According to r²SCAN + SOC, VNi7Sb2As2 [I4/mmm] has a magnetocrystalline anisotropy energy per unit volume of 0.052 MJ/m³ and a magnetocrystalline anisotropy (MCA) of 0.058 meV per magnetic atom.

At the r2SCAN level, Zr2IrSi2 [P4/mbm] shows an Ir quadrupolar coupling magnitude of 179 MHz, a highest-frequency Ir NQR line of 89.4 MHz and a silicon electric field gradient (Vzz) of 2.05 ×10²¹ V/m².

At the r²SCAN+U level, Zn2NiV3O8 [C2] shows a single-axis rms displacement u_rms (Zn, 298 K) of 0.074 Å, a single-axis rms displacement u_rms (Ni, 298 K) of 0.067 Å, a single-axis rms displacement u_rms (V, 298 K) of 0.066 Å and a single-axis rms displacement u_rms (O, 298 K) of 0.072 Å.

At the r2SCAN level, the 189Os nuclear gamma resonance (NGR) spectrum of Sc4OsCd3 [P4/mmm] shows a quadrupolar coupling constant at the Os nucleus of 9.71 mm/s, an osmium electric field gradient (Vzz) of 13.6 ×10²¹ V/m² and an electric field gradient asymmetry η at the osmium nucleus of 0.00.

At the r2SCAN level, CsNpOsO6 [Imma] shows an electric field gradient asymmetry η at the cesium nucleus of 0.63, an osmium electric field gradient (Vzz) of -17.4 ×10²¹ V/m² and an electric field gradient asymmetry η at the osmium nucleus of 0.17.

At the G₀W₀@HSE06 level, SrCrO4 [P21/c] (on the r2SCAN structure) shows a calculated VBM–CBM gap of 5.37 eV. Experiment gives it a band gap of 2.45 eV (monazite-type, optical absorption).

According to r²SCAN+rVV10, Pb4HgCl8 [C2/m] has a mercury electric field gradient (Vzz) of -7.49 ×10²¹ V/m², an electric field gradient asymmetry η at the mercury nucleus of 0.60, a Hg quadrupolar coupling magnitude of 70.1 MHz and a highest-frequency Hg NQR line of 37.1 MHz.

At the r2SCAN level, Zr6IrIn2 [P-62m] shows an iridium electric field gradient (Vzz) of 49.5 ×10²¹ V/m², an electric field gradient asymmetry η at the iridium nucleus of 0.00, an Ir quadrupolar coupling magnitude of 977 MHz and a highest-frequency Ir NQR line of 489 MHz.

According to r²SCAN+rVV10 with HSE06 band edges, the point defect Mn_{Ga} in In7GaP8 [F-43m] (in the growth limit that most favours this defect) has a charge-state 0 formation energy (EF at the VB maximum) of 1.19 eV.

At the r²SCAN + SOC level, MnFeRh6 [P4/mmm] shows a μ_orb of Mn (spins ∥ c) of 0.020 μB, a μ_orb of Fe (spins ∥ c) of 0.058 μB, a manganese orbital moment m_orb for S ∥ a of 0.023 μB and an iron orbital moment m_orb for S ∥ a of 0.062 μB.

According to r²SCAN+rVV10, Rb2TcS3 [C2/m] has a ΔEf of -1.00 eV/atom.

At the r2SCAN level, ZnInGa6 [Pmm2] shows a fraction of daylight transmitted by a 10-nm-thick film of 19 %.